compound & symmetry & case & theory & remark & calculated bandgap energy [eV] & experiment \\
\hline
monoclinic ordered Hf$_{0.5}$Ti$_{0.5}$O$_2$ & P2/c & - & r2SCANh & - & 4.62 & Hf0.5Ti0.5O2 (orthorhombic, Pbcn): optical gap = 3.42 eV (film, as deposited, indirect allowed transition, XPS Hf:Ti 0.48:0.52, optical absorption) \\
Sm6O8(O2) & C2/m & - & hybrid DFT (HSE06) & 4f levels left out & 5.16 & - \\
Ba2Rh4GaSb & P-3m1 & - & r2SCAN+rVV10 & - & 0.00 & - \\
tetragonal Ba$_2$HfSnO$_6$ & P4/mmm & - & DD-r2SCANH with spin-orbit coupling & - & 6.20 & - \\
hexagonal Ba$_3$Zr$_3$O$_6$(BO$_3$)$_2$ & P$\bar{6}$2m & - & hybrid DFT (HSE06) & - & 5.37 & - \\
cubic MgCl$_2$ & Pa$\bar{3}$ & - & vdW-DF-cx & - & 4.37 & MgCl2 (R-3m): band gap = 9.2 eV \\
orthorhombic Hg$_3$S$_2$I$_2$ & Imma & - & HSEsol & - & 2.35 & band gap = 2.25 eV (indirect) \\
triclinic LiCoCrO$_3$(PO$_4$) & P1 & - & r2SCAN+U & - & 1.54 & - \\
hexagonal TiTa$_4$As$_3$P$_2$ & P6$_3$/mmc & - & hybrid DFT (HSE06) & - & 0.00 & - \\
Cs2GeF6 & Fm-3m & start: r²SCAN & GW (G0W0@r2SCAN) & - & 11.32 & - \\
monoclinic TaTcTe$_4$ & Pc & - & hybrid DFT (HSE06) & - & 0.97 & - \\
post-perovskite CaSnO$_3$ & - & - & hybrid DFT (HSE06) & - & 4.33 & CaSnO3 (Pnma): optical gap = 4.44 eV (at an unstated temperature) \\
SnO & I41/a & - & DFT (PBE) & - & 1.84 & SnO (P4/nmm): band gap = 0.7 eV \\
LuAsO4 & I41/a & - & G0W0 with spin-orbit coupling & - & 6.73 & - \\
MnO & P321 & - & r2SCAN+U & - & 0.92 & MnO (Fm-3m): band gap = 3.6 eV \\
Ca2AsBr & R-3m & - & r2SCAN+rVV10 & - & 1.71 & - \\
rhombohedral TlMgGaO$_4$ & R3m & - & hybrid DFT (HSE06) & - & 2.39 & - \\
tetragonal LiHg$_2$InTe$_4$ & I$\bar{4}$2m & - & hybrid DFT (HSE06) & - & 1.20 & - \\
tetragonal Cs$_3$Sn$_2$Br$_7$ & I4/mmm & start: r²SCAN & GW (G0W0@r2SCAN) & - & 2.03 & - \\
elpasolite Cs2NaBiBr6 & - & - & DD-RSH-CAM with spin-orbit coupling & - & 4.39 & - \\
Hg2CdO2 & C2/m & - & hybrid DFT (HSE06) & - & 1.64 & - \\
In2ZrF6 & C2/c & - & DFT (PBE) & - & 3.05 & - \\
Cs2ClF & R-3m & - & r2SCAN+rVV10 & - & 5.65 & - \\
rhombohedral Ti$_3$Fe$_2$Os$_2$Si & R$\bar{3}$m & - & hybrid DFT (HSE06) & - & 0.80 & - \\
triclinic Co$_3$Mn$_3$W$_2$O$_{12}$ & P1 & - & r2SCAN+U & - & 1.91 & - \\
rhombohedral CdIr$_3$Sb$_3$S$_5$ & R3 & - & r2SCAN+rVV10 & - & 0.00 & - \\
Na2Te & Fm-3m & - & hybrid DFT (HSE06) & - & 2.93 & - \\
tetragonal KCaBi & P4/nmm & - & HSEsol & - & 1.44 & - \\
Hf2TiO6 & P21/c & no spin & hybrid DFT (HSE06) & - & 4.15 & - \\
zeta-V2O5 & C2/m & - & r2SCAN+U & - & 1.85 & V2O5 (Pmmn): band gap = 2.2 eV (indirect) \\
tetragonal Li$_2$HgCl$_4$ & I$\bar{4}$ & - & HSEsol & - & 4.41 & - \\
KPb2Br5 & I4/mcm & - & r2SCAN+rVV10 & - & 3.32 & KPb2Br5 (monoclinic, P21/c): optical gap = 3.46 eV (optical absorption edge) \\